Calculated properties

According to DFT (PBEsol), Pt5SiP in P4/mmm has a K_0 of 246 GPa. According to DFT (r2SCAN), NiAl2 in Cmmm, #65 has a mean atomic volume of 13.0 Å3/atom. At the hybrid DFT (HSE06) level, Mg5SSe4 in R3m, #160 shows an electron effective mass of 0.22 m₀. According to DFT (PBEsol), CsGdO2 in P6_3/mmc, #194 has a lowest zone-center optical phonon frequency (negative if imaginary) of 34.61 1/cm. At the DFT (PBEsol) level, TiMoPtAl5 in Pmm2, #25 shows a K_0 of 146 GPa. According to DFT (r2SCAN), Sc3Pd2Ni in P4/mmm, #123 has a mean atomic volume of 17.1 Å3/atom. According to HSE12s, FeSi-type RuSi in P213 (+2.25% biaxial strain in the (001) plane, other dimensions held) has a computed energy band gap of 0.65 eV. When unstrained RuSi (P213) is measured, the band gap is 0.26 eV (electrical transport). At the MACE-MPA-0 (machine-learned potential) level, TaCo2Ni in P4/mmm, #123 shows a ΔE_f of -0.30 eV per atom. According to vdW-DF3-opt2, CaCdSi in P63/mmc has a lowest zone-center optical phonon frequency (negative if imaginary) of -112.2 1/cm. At the hybrid DFT (HSE06) level, rock-salt magnesium selenide in Fm-3m, #225 shows a mean atomic volume of 20.4 Å3/atom. At the PET-OMat-S (machine-learned potential) level, Al5N2P3 in R3m (on the lattice of Al5N2As3) (remark: without LO-TO splitting) shows a highest-frequency Γ mode without LO–TO splitting of 637 1/cm. According to HSEsol+SOC, NbTiB4 in P6/mmm, #191 has a density of electronic states g(E) within roughly 0.2 eV on either side of the Fermi level of 0.201 states/eV per atom. At the hybrid DFT (HSE06) level, CaYGe2 in Amm2, #38 (at the lattice parameters of CaYSi2) shows a density of electronic states g(E) within roughly 0.2 eV on either side of the Fermi level of 0.422 states/eV per atom and an average Fermi velocity of 4.603 10⁵ m/s. According to DFT (PBEsol), In2Ga3N5 in I-4m2, #119 has a computed E_g (direct) of 0.498 eV. Experiment gives In2Ga3N5 (alloy, P63mc) a band gap of 2.05 eV (film, optical transmission). At the DFT (r2SCAN) level, Y4Si3GeO14 in Pm, #6 shows a static relative permittivity of 9.5. At the DFT (PBEsol) level, SrMg2Si2O7 in Imm2, #44 shows a ΔE_f of -2.81 eV per atom. According to LDA (VWN), MgTiRhAl in F-43m, #216 has an electron effective mass of 1.28 m₀. At the SOGGA level, AIS in P-4m2, #115 shows a computed E_g (direct) of 0.151 eV. In experiments on AgInS2 (chalcopyrite, I-42d), the band gap is 1.9 eV (298 K, low-temperature form). At the optPBE-vdW level, PdAuIn2 in Immm shows a computed energy band gap of 0.00 eV. At the DFT (r2SCAN) level, Ti3Pt2Ga in P4/mmm, #123 shows a c-axis resistivity scaling figure of merit (ρ_0λ) of 9.906 10⁻¹⁶ Ω m². At the SOGGA level, cuprite copper(I) oxide (remark: without LO-TO splitting) shows a highest-frequency Γ mode without LO–TO splitting of 660 1/cm. In the lab, it shows a highest zone-centre phonon of 79 meV (Γ4- (Γ15-) mode). According to DFT-LDA, Mg4ZrSnO8 in P2/m, #10 (remark: doubtful: it includes the strain energy of another functional's geometry) has a ΔE_f of -2.99 eV per atom. At the hybrid DFT (HSE06) level, BaLaZr2O6 in P4/mmm, #123 (at the lattice parameters of BaLaTi2O6) shows a density of electronic states g(E) within roughly 0.2 eV on either side of the Fermi level of 0.231 states/eV per atom. According to DFT (r2SCAN), TaPdZn2 in P4/mmm, #123 has a resistivity ρ at 300 K of 14.7 micro-ohm cm. According to HSE06+D3, Hf2S3Se in Pm, #6 (-2.25% isotropic strain within the (100) plane) has a unit cell dimension a of 6.167 angstrom, a unit-cell edge length b of 3.564 angstrom, a c-axis lattice parameter of 6.167 angstrom, a crystallographic density D_x of 6.519 g/cm³, a mean NN distance of 2.532 angstrom and a shortest Hf nearest-neighbour distance of 2.508 angstrom. At the DFT (r2SCAN) level, ScGaAl2N4 in P-42m shows a mean atomic volume of 11.6 Å3/atom. At the vdW-DF-cx level, BaCaLa2O5 in Immm shows an electron effective mass of 0.80 m₀. At the hybrid DFT (HSE06) level, Ge2BiSbSe5 in Cm, #8 (-0.5% strain applied along the [100] axis) shows a computed energy band gap of 0.34 eV. According to hybrid DFT (HSE06), ZrAuGe2 in P4/nmm (remark: doubtful: the k-mesh, or the interpolation on it, may be too coarse) has a density of electronic states g(E) within roughly 0.2 eV on either side of the Fermi level of 0.415 states/eV per atom. At the MACE-MPA-0 (machine-learned potential) level, MgIrRhAl in F-43m, #216 shows a polycrystalline longitudinal sound velocity of 5.462 km/s, a S-wave velocity of the polycrystalline material of 3.075 km/s and a θ_D from the mean sound velocity of 419.4 K. According to PET-OMAD-S (machine-learned potential), InGa3As2Sb2 in Amm2 (at 8 GPa) (remark: without LO-TO splitting) has a highest-frequency Γ mode without LO–TO splitting of 276 1/cm. According to PBEsol+SOC, LaAlCl6 in Fm-3m, #225 has a ΔE_f of -1.88 eV per atom.